KVO$_3$ (space group Pbcm) by PBE+U → volume 16.8 A^3/atom [experiment: volume 15.87 Å³/atom (diffraction)]
A15 V3Sn (space group Pm-3n) by SCAN → magnetic moment 0.10 Bohr magnetons per atom
CaB$_6$ (space group Pm$\bar{3}$m) by r2SCAN0 → shear modulus of a randomly oriented polycrystal 96.8 GPa, E$_{iso}$ 242 GPa, Poisson's ratio (polycrystalline average) 0.247, C$_{11}$ 471 GPa, C$_{12}$ 3.5 GPa, C$_{13}$ 3.5 GPa [experiment: Young's modulus 451.11 GPa (293 K)]
perovskite KZnF$_3$ by revPBE → calculated smallest valence-to-conduction band separation at the same k-point 5.02 eV
orthorhombic CoP by PBE0 → E$_f$ -0.36 eV per atom [experiment: formation enthalpy -146 kJ/mol (298 K)]
TbPO4 (space group I41/amd) by optB86b-vdW → E$_f$ -3.19 eV per atom [experiment: formation enthalpy -1969 kJ/mol, or -3.401 eV/atom (powder, 298.15 K, oxide-melt solution calorimetry)]
Na$_2$Ti$_3$O$_7$ (space group P2$_1$/m) by HSE → NAC-corrected ω$_{max}$ at Γ 979 cm-1
quartz-type GeO$_2$ by optB88-vdW → volume 13.6 A^3/atom [experiment: volume 13.53 Å³/atom (diffraction)]
CdI2-type GeI$_2$ by r2SCAN-L → calculated smallest valence-to-conduction band separation at the same k-point 2.30 eV [experiment: band gap 2.59 eV (optical measurement)]
Dy4GaSbS9 (space group Aea2) by vdW-DF3-opt2 → E$_f$ -1.67 eV per atom
HgIn$_2$S$_4$ thiospinel by r²SCAN → volume 23.4 A^3/atom [experiment: volume 22.57 Å³/atom (diffraction)]
vacancy-ordered double perovskite Cs$_2$TeBr$_6$ by rVV10 → E$_f$ -1.12 eV per atom